Na$_{3}$WN$_{3}$ (space group P2$_{1}$/c), no spin
functional: DFT-r2SCAN
theoretical VBM–CBM gap: 1.28 eV

K2SO4 (space group Pnma)
functional: r2SCAN, with faces that a learned potential relaxed and DFT didn't
5 nm particle formation energy from slabs optimized with a machine learning potential rather than DFT: -1.998 eV/atom

Ca$_{3}$Ni$_{14}$Si (space group Cmmm)
functional: DFT-r2SCAN
theoretical VBM–CBM gap: 0.00 eV

(0001) Pd$_{2}$In$_{2}$Ga surface (space group P$\bar{3}$m1)
functional: DFT-r2SCAN
r²SCAN adsorption energy E$_{ads}$ of molecularly adsorbed H$_{2}$S: -0.24 eV

MoIr$_{3}$ (space group P6$_{3}$/mmc)
functional: DFT-r2SCAN
atomic volume: 14.4 A^3/atom
experiment: volume = 14.29 Å³/atom (diffraction)

ordered Mg$_{0.8}$Zn$_{0.2}$O (space group C2/m)
functional: DFT-HSE06
theoretical VBM–CBM gap: 5.41 eV

ε-iron monosilicide (space group P2$_{1}$3)
functional: r2SCAN+rVV10
bulk elastic modulus: 203 GPa
experiment: bulk modulus = 176 GPa (B20, single crystal, single-crystal X-ray diffraction)

Ag$_{2}$PbTeS$_{2}$ (space group Imm2)
functional: r2SCAN+rVV10
density: 6.17 g cm⁻³
decomposition energy (negative if stable): 175 meV per atom
E$_{coh}$: 3.12 eV/atom

(10$\bar{1}$3) AuTi$_{5}$N$_{4}$ surface (space group P6$_{3}$/mmc)
functional: DFT-PBEsol
surface energy σ: 2.17 J/m²

CaGd2Te4 (space group P2/m)
functional: DFT-r2SCAN
atomic volume: 35.5 A^3/atom

GaAl2P3 (space group Cc), (010) surface
functional: DFT-r2SCAN
surface energy σ: 0.96 J/m²

RuNb$_{8}$Mo$_{3}$O$_{32}$ (space group P1)
functional: DFT-r2SCAN
remark: the magnetic order is undecided
largest atomic magnetic moment: 0.73 μ_B
saturation magnetisation μ_0M_s: 0.00 T
energy change from FM to the most stable non-FM ordering: -1 meV per magnetic atom

(221) AuCu3-type NdPt$_{3}$ surface
functional: DFT-r2SCAN
workfunction: 4.11 eV

(130) V$_{20}$Si$_{4}$C$_{7}$P surface (space group Cmm2)
functional: DFT-r2SCAN
surface energy σ: 3.07 J/m²

Ru$_{2}$Si (space group Pnma)
functional: DFT-HSE06
theoretical VBM–CBM gap: 0.00 eV

Y2Cu2Ag (space group Cmmm)
functional: DFT-r2SCAN
ΔH$_{f}$: -0.27 eV/atom